Compound  Symmetry  Case  expt.  Theory  Result
AgLaSb₂  P4/nmm  at a pressure of 2 GPa  -  PET-OMAD-S (machine-learned potential)  G_VRH 31.81 GPa; VRH Young's modulus 83.14 GPa; second-order elastic constant C11 117.3 GPa; second-order elastic constant C12 63.05 GPa; second-order elastic constant C13 49.09 GPa; second-order elastic constant C33 95.84 GPa
Al₂InP₂Sb  P3m1  at the lattice parameters of InAl₂P₂As  -  HSEsol  theoretical electronic band gap 0.00 eV
A15 Nb₃Sn  Pm-3n  -  NbSn0.3333 (alloy, Pm-3n): formation enthalpy = -21.59 kJ/mol, or -0.1678 eV/atom (298 K, Knudsen effusion mass spectrometry at high temperature)  MS2  heat of formation -0.28 eV atom⁻¹
Au₂Ba  P6/mmm  -  volume = 27.44 Å³/atom (diffraction)  MACE-MPA-0 (machine-learned potential)  volume per atom 29.6 Å³/atom
N₂RuV  P-6m2  -  -  DFT-PBEsol  volume per atom 9.0 Å³/atom
BaSb2O6  P-31m  -  volume = 15.59 Å³/atom (294 K, diffraction)  DFT-r2SCAN  volume per atom 15.8 Å³/atom
wurtzite AlN  -  at a pressure of 6 GPa  AlN (wurtzite, P63mc) at ambient pressure: a = 3.112 Å (300 K), density = 3.27 g/cm³ (ceramic)  DFT-PBEsol  length of lattice vector a 3.087 Å; cell length c 4.930 Å; ρ 3.346 g cm⁻³; average nearest-neighbor distance 1.874 Å; shortest Al nearest-neighbour distance 1.874 Å; longest Al–neighbour distance in the first coordination sphere 1.886 Å
Al₄NiOs₃  Im-3m  -  -  DFT-PBEsol  heat of formation -0.46 eV atom⁻¹
wurtzite MgSe  P63mc  at 6 GPa  -  PET-OMat-S (machine-learned potential)  κ_l,avg (300 K) 7.728 W/(m·K); lattice thermal conductivity perpendicular to the c axis at 300 K 7.105 W/(m·K); phonon thermal conductivity along the c-axis at 300 K 8.974 W/(m·K); average lattice thermal conductivity of the isotopically pure crystal at 300 K 8.034 W/(m·K)
AlGa₂N₃  P3m1  biaxially strained by +1% in the (0001) plane  -  PBEsol on HSE06 bands + SOC  electron mobility averaged over all directions at 300 K 1408 cm²/Vs; mean mobility of electrons parallel to the strained plane at T = 300 K 1456 cm²/Vs; out-of-plane electron mobility at 300 K under in-plane strain 1313 cm²/Vs; one-third of the trace of the hole mobility tensor at 300 K 50.17 cm²/Vs; mean mobility of holes parallel to the strained plane at 300 K 60.26 cm²/Vs; hole drift mobility perpendicular to the plane of strain (T = 300 K) 30.00 cm²/Vs
antifluorite Mg₂Sn  -  biaxially strained by -1.5% in the (001) plane  unstrained Mg2Sn (Fm-3m): volume = 25.73 Å³/atom (diffraction)  DFT-r2SCAN  volume per atom 25.2 Å³/atom
rocksalt ClRb  Fm-3m  -  band gap = 8.2 eV (NaCl type)  HSE06+D3(BJ)  theoretical electronic band gap 6.38 eV